Computed values

When unstrained ZrO2 (P21/c) is measured, the volume is 11.74 Å³/atom (diffraction). Calculations on monoclinic zirconia (space group P21/c, #14) (+0.8% biaxial strain in the (100) plane) with rigid-ion Morse (force field) yield a V/N of 11.9 Å3/atom.
As measured, BPO4 (P3121) at ambient pressure has a volume of 9.48 Å³/atom (diffraction). Calculations on boron phosphate (space group P3221, #154) (at 15 GPa) with PET-OMat-S+D3(BJ) (machine-learned potential) yield a V/N of 8.5 Å3/atom.